Crystal	Space group	Case	observed	Theory	Calculated band gap [eV]
YAuCuSi2 (yttrium gold copper silicide)	#119	(100)-oriented surface, 10.1 Å film	-	HSEsol	0.0
ZrSe2	P-6m2	sheet, 5 layers	ZrSe2 (P-3m1): band gap = 1.1 eV (film, doped, 1 layer, 300 K, ARPES)	HSE03	0.4
NbPt3 intermetallic	-	(100)-oriented film, about 9 Å thick, with Ni for the outermost Pt	-	HSE06	0.0
VAlF5	Immm	(001) surface, 11.3 Å film	-	r2SCAN	1.4